Calculated properties

CaMo2O4 (space group Pnma) was studied in r2SCAN+U and HSE06, where its electronic dielectric constant equals 5.52, its ε_ion equals 6.90, its real part of the refractive index equals 2.35, its birefringence δ equals 0.320, its normal-incidence reflectance below the band gap equals 0.162 and its electronic polarizability α_e equals 12.0 Å³ per formula unit.
Mg2HfO4 (space group C2/m) was studied in r2SCAN meta-GGA, where its electronic dielectric constant equals 3.20, its ε_ion equals 9.89, its real part of the refractive index equals 1.79, its birefringence δ equals 0.182, its normal-incidence reflectance below the band gap equals 0.080 and its electronic polarizability α_e equals 9.02 Å³ per formula unit.
Within r2SCAN and r2SCAN+rVV10, Sr2Ca2Sb2O (space group I4/mmm) is found to have an electronic dielectric constant of 7.40, an ε_ion of 9.74, a real part of the refractive index of 2.72, a birefringence δ of 0.124, a normal-incidence reflectance below the band gap of 0.214 and an electronic polarizability α_e of 31.2 Å³ per formula unit.
SrInGaF6 (space group P312) was studied in r2SCAN meta-GGA (remark: has imaginary modes), where its electronic dielectric constant equals 2.43, its real part of the refractive index equals 1.56, its birefringence δ equals 0.017, its normal-incidence reflectance below the band gap equals 0.048, its electronic polarizability α_e equals 12.6 Å³ per formula unit and its highest longitudinal-optic (LO) polar mode frequency equals 505 cm^-1.
Sr2Zn3As2O2 (space group I4/mmm) was studied in r2SCAN meta-GGA, where its electronic dielectric constant equals 8.09, its ε_ion equals 14.6, its real part of the refractive index equals 2.84, its birefringence δ equals 0.230, its normal-incidence reflectance below the band gap equals 0.230 and its electronic polarizability α_e equals 26.5 Å³ per formula unit.
chenite (Pb4Cu(SO4)2(OH)6) was studied in HSE06 hybrid DFT, where its electronic dielectric constant equals 3.35, its real part of the refractive index equals 1.83, its birefringence δ equals 0.056, its normal-incidence reflectance below the band gap equals 0.086 and its electronic polarizability α_e equals 34.7 Å³ per formula unit. When Pb4Cu(SO4)2(OH)6 (P-1) is measured, the refractive index is 1.927 (chenite, single crystal, at 589 nm, greatest principal value).
Within HSE06 hybrid DFT, BaSrZnS3 (space group Pnma) is found to have an electronic dielectric constant of 4.80, a real part of the refractive index of 2.19, a birefringence δ of 0.012, a normal-incidence reflectance below the band gap of 0.139 and an electronic polarizability α_e of 19.9 Å³ per formula unit.
Within r2SCAN meta-GGA, BaTaAsO6 (space group P312) is found to have an electronic dielectric constant of 3.59, an ε_ion of 10.1, a real part of the refractive index of 1.90, a birefringence δ of 0.219, a normal-incidence reflectance below the band gap of 0.096 and an electronic polarizability α_e of 14.6 Å³ per formula unit.
Within HSE06 hybrid DFT, Mg3Sb2 (space group P-3m1) is found to have an electronic dielectric constant of 11.6, a real part of the refractive index of 3.40, a birefringence δ of 0.215, a normal-incidence reflectance below the band gap of 0.298 and an electronic polarizability α_e of 24.1 Å³ per formula unit.
BaBiO2I (space group Cmcm) was studied in r2SCAN meta-GGA, where its electronic dielectric constant equals 4.36, its ε_ion equals 7.59, its real part of the refractive index equals 2.09, its birefringence δ equals 0.152, its normal-incidence reflectance below the band gap equals 0.124 and its electronic polarizability α_e equals 16.1 Å³ per formula unit.
Within HSE06 hybrid DFT, CaIrSiO6 (space group P-31c) is found to have an electronic dielectric constant of 5.33, a real part of the refractive index of 2.31, a birefringence δ of 0.590, a normal-incidence reflectance below the band gap of 0.156 and an electronic polarizability α_e of 14.9 Å³ per formula unit.
CoPS (space group Pca21) was studied in r2SCAN meta-GGA, where its electronic dielectric constant equals 16.7, its ε_ion equals 3.58, its real part of the refractive index equals 4.08, its birefringence δ equals 0.027, its normal-incidence reflectance below the band gap equals 0.368 and its electronic polarizability α_e equals 7.91 Å³ per formula unit.
NiSO4 (space group Cmcm) was studied in r2SCAN+U and HSE06, where its electronic dielectric constant equals 2.99, its ε_ion equals 3.33, its real part of the refractive index equals 1.73, its birefringence δ equals 0.024, its normal-incidence reflectance below the band gap equals 0.071 and its electronic polarizability α_e equals 6.11 Å³ per formula unit. When it is measured, the refractive index is 1.723 (powder, at 589 nm, greatest principal value, grain immersion in white light).
Within HSE06 hybrid DFT, Na3NbO4 (space group C2/m) is found to have an electronic dielectric constant of 3.08, a real part of the refractive index of 1.76, a birefringence δ of 0.098, a normal-incidence reflectance below the band gap of 0.075 and an electronic polarizability α_e of 9.47 Å³ per formula unit.
RuSiP3O11 (space group R-3c) was studied in HSE06 hybrid DFT, where its electronic dielectric constant equals 2.86, its real part of the refractive index equals 1.69, its birefringence δ equals 0.000, its normal-incidence reflectance below the band gap equals 0.066 and its electronic polarizability α_e equals 17.8 Å³ per formula unit.
Ti2VO6 (space group P42/mnm) was studied in HSE06 hybrid DFT, where its electronic dielectric constant equals 6.53, its real part of the refractive index equals 2.55, its birefringence δ equals 0.108, its normal-incidence reflectance below the band gap equals 0.191 and its electronic polarizability α_e equals 14.3 Å³ per formula unit.
SrPt4P6 (space group C2/c) was studied in r2SCAN meta-GGA, where its electronic dielectric constant equals 16.3, its ε_ion equals 3.54, its real part of the refractive index equals 4.03, its birefringence δ equals 0.165, its normal-incidence reflectance below the band gap equals 0.363 and its electronic polarizability α_e equals 38.1 Å³ per formula unit.
CuMg7O8 (space group P4/mmm) was studied in HSE06 hybrid DFT, where its electronic dielectric constant equals 3.34, its real part of the refractive index equals 1.83, its birefringence δ equals 0.006, its normal-incidence reflectance below the band gap equals 0.086 and its electronic polarizability α_e equals 15.5 Å³ per formula unit.
Within HSE06 hybrid DFT, LiC3O3N3H3Cl (space group R3m) is found to have an electronic dielectric constant of 2.52, a real part of the refractive index of 1.59, a birefringence δ of 0.270, a normal-incidence reflectance below the band gap of 0.052 and an electronic polarizability α_e of 12.7 Å³ per formula unit.
Within r2SCAN meta-GGA, Sr5B4TeO14 (space group P4/mnc) is found to have an electronic dielectric constant of 3.09, an ε_ion of 11.1, a real part of the refractive index of 1.76, a birefringence δ of 0.030, a normal-incidence reflectance below the band gap of 0.075 and an electronic polarizability α_e of 29.6 Å³ per formula unit.
Within r2SCAN meta-GGA, TaMnCoGa (space group F-43m) is found to have an electronic dielectric constant of 35.1, an ε_ion of 22.9, a real part of the refractive index of 5.93, a birefringence δ of 0.000, a normal-incidence reflectance below the band gap of 0.506 and an electronic polarizability α_e of 11.2 Å³ per formula unit.
La3BiO6 (space group R-3) was studied in r2SCAN meta-GGA, where its electronic dielectric constant equals 4.50, its real part of the refractive index equals 2.12, its birefringence δ equals 0.048, its normal-incidence reflectance below the band gap equals 0.129, its electronic polarizability α_e equals 23.3 Å³ per formula unit and its highest longitudinal-optic (LO) polar mode frequency equals 533 cm^-1.
Within r2SCAN meta-GGA, BaBi2B4O10 (space group P21/c) is found to have an electronic dielectric constant of 3.85, an ε_ion of 10.1, a real part of the refractive index of 1.96, a birefringence δ of 0.057, a normal-incidence reflectance below the band gap of 0.106 and an electronic polarizability α_e of 23.0 Å³ per formula unit.
Within HSE06 hybrid DFT, Ca2Nb2O7 (space group C2/m) is found to have an electronic dielectric constant of 3.21, a real part of the refractive index of 1.79, a birefringence δ of 0.088, a normal-incidence reflectance below the band gap of 0.080 and an electronic polarizability α_e of 17.8 Å³ per formula unit. Measurements on Ca2Nb2O7 (P21) find a refractive index of 1.97 (single crystal, least principal value).